Calculated properties

Calculations on Co₂Fe₂Mn (space group I4mm) with GGA-PBE yield a density of states N(E) averaged over approximately EF ± 0.2 eV of 1.497 states/eV per atom.
Calculations on Al₂Nb (space group Fm3̄m) with GGA-PBE yield a mass density of 4.000 g/cm³, an average nearest-neighbor distance of 2.705 Å, a lattice parameter a of 6.248 Å and a Nb-site bond length averaged over the 8 nearest neighbours of 2.705 Å.
With GGA-PBE, we obtain for L12 Pd3Pt (space group Pm-3m) an atomic volume of 15 Å³/atom.
Calculations on Li2Fe2PAs (space group P4mm) (-1.5% uniaxial strain along [001]) with GGA-PBEsol yield a lattice parameter a of 3.715 Å, a cell parameter along the c axis of 5.892 Å, a mass density of 4.728 g/cm³, an average nearest-neighbor distance of 2.352 Å, a d_min(P–first shell) of 2.194 Å and a longest P–X distance (X = first-shell neighbor) of 2.194 Å.
Calculations on Co4SnP (space group P-6m2) with GGA-PBE yield a mass density of 8.752 g/cm³, an average nearest-neighbor distance of 2.375 Å, a lattice parameter a of 4.061 Å, a cell parameter along the c axis of 5.119 Å and a Sn-site bond length averaged over the 11 nearest neighbours of 2.578 Å.
With PET-OMat-S (machine-learned potential), we obtain for wurtzite ZnTe (space group P63mc) an atomic volume of 30 Å³/atom. Measurements on it find a volume of 27.59 Å³/atom (diffraction).
With WC, we obtain for CGe₂Si₃ (space group Cm) (biaxial ε∥ = +1%, (010) plane) a density of states N(E) averaged over approximately EF ± 0.4 eV of 0.150 states/eV per atom.
With GGA-PBEsol, we obtain for BIr₃Li₃Ti₂ (space group R3m) an E_form of -0.3 eV/atom.